Within r²SCAN, Zr$_2$HfC$_2$N (space group P$\bar{3}$m1, No. 164) (at the lattice parameters of Zr$_2$NbC$_2$N) is found to have a resistivity times mean free path, ρλ (along c) of 22.04 10⁻¹⁶ Ω m².
ordered RuSi$_{0.5}$Ge$_{1.5}$ (space group P3m1, No. 156) (at the lattice parameters of Sn$_2$SiGe$_3$) was studied in PBEsol+SOC (remark: doubtful: a control may not isolate what it is meant to, or may not be quite as described), where its density of states within about 0.2 eV of the Fermi level equals 0.620 states/eV per atom.
ordered Hf$_{0.5}$Zr$_{0.5}$As$_{0.5}$P$_{0.5}$ (space group R3m, No. 160) was studied in HSE06, where its computed band gap equals 0.00 eV.
ordered Sr$_{0.5}$Ca$_{0.5}$NiAgSi$_2$ (space group C222, No. 21) was studied in HISS, where its transverse speed of sound in a polycrystal equals 3.016 km/s and its elastic Debye temperature equals 385.2 K.
Experiment gives BAs (F-43m) a thermal conductivity of 1320 W/(m K) (295 K). Within r²SCAN, zincblende BAs is found to have a mean lattice thermal conductivity at 300 K of 1432 W/(m K) and a mean lattice thermal conductivity at 300 K with a single isotope of each element of 1688 W/(m K).
Ca$_3$MgPNI$_2$ (space group Pm, No. 6) was studied in PET-MAD-S 1.6+D3(BJ) (machine-learned potential), where its shear modulus (Hill average) equals 24.53 GPa, its Young's modulus (Hill average) equals 62.05 GPa, its Poisson's ratio (Hill average) equals 0.265, its longitudinal speed of sound in a polycrystal equals 4.512 km/s, its transverse speed of sound in a polycrystal equals 2.552 km/s and its elastic Debye temperature equals 291.2 K.
Hg$_2$At$_3$Br (space group Cm, No. 8) was studied in r2SCAN+D3(BJ), where its electron effective mass equals 0.28 electron masses.
AgGa$_3$P$_2$Se$_2$ (space group P$\bar{4}$m2, No. 115) was studied in r2SCAN+D3(BJ) (remark: doubtful: it includes the strain energy of another functional's geometry), where its formation energy equals -0.50 eV per atom.
TaVWRu (space group P4mm) (-4.5% uniaxial strain along [110]) was studied in HSE06, where its lowest optical phonon at the zone centre (negative if imaginary) equals 91.60 cm⁻¹.
TiFeTe (space group F-43m) was studied in PBEsol, where its bulk modulus equals 163 GPa.
BaLuCuSe$_3$ (space group Cmcm, No. 63) was studied in PET-MAD-S 1.6 (machine-learned potential) (remark: without LO-TO splitting), where its highest zone-center phonon equals 194 cm⁻¹.
ordered Zn$_{0.75}$Cd$_{0.25}$S$_{0.5}$Se$_{0.5}$ (space group Cm, No. 8) was studied in PET-OMat-S (machine-learned potential), where its formation energy equals -0.71 eV per atom.